First-principles data

compound  space group  theory  volume [Å³ per atom]  experimental value
K3NpF8  I4/mmm  r²SCAN+U  17  -
CoPO4  Pna2_1  r²SCAN+U  16  -
Ag5AsSe4Cl2  Amm2  r²SCAN+rVV10  23  -
Hf3GaCN  P-3m1  r2SCAN meta-GGA  15  -
Cu2NiMn3(PO4)6  P1  r²SCAN+U  11  -
YSc2Au4Zn  R-3m  r2SCAN meta-GGA  20  -
K2Mo2O7  C2/m  r2SCAN meta-GGA  20  K2Mo2O7 (P-1): volume = 15.79 Å³/atom (diffraction)
Cs2PtI2Cl4  I4/mmm  r²SCAN+rVV10  32  -
Li8PoO6  R-3  r2SCAN meta-GGA  10  -
MoPd  Pmma  r2SCAN meta-GGA  15  -
Y4Bi2SbAs  P2/m  r²SCAN+rVV10  29  -
YbAuCd  Pnma  r2SCAN meta-GGA  23  volume = 23.12 Å³/atom (diffraction)
C17H13NO4Ti  P2_1  r²SCAN+rVV10  9  -
Am3CmZr4O14  R-3m  r2SCAN meta-GGA  14  -
Li2Ca4Si4O13  P-1  r2SCAN meta-GGA  12  -
LaPdPtIn  R3m  r2SCAN meta-GGA  22  -
Ag3Pd3Se8  R-3m  r2SCAN meta-GGA  23  -
Zr3Fe2Ir  P4/mmm  r2SCAN meta-GGA  17  -
NaTlFeCl5  C2/c  r²SCAN+U+rVV10  29  -
AgTeBr4  Cccm  r²SCAN+rVV10  31  -
C5H4N4O  C2/c  r²SCAN+rVV10  10  volume = 9.99 Å³/atom (123 K, diffraction)
GaIrS  Pmn2_1  r2SCAN meta-GGA  16  -
Y5Sc4In4  I4/m  r2SCAN meta-GGA  27  -
Pt2Bi3Te  P2_1  r²SCAN+rVV10  25  -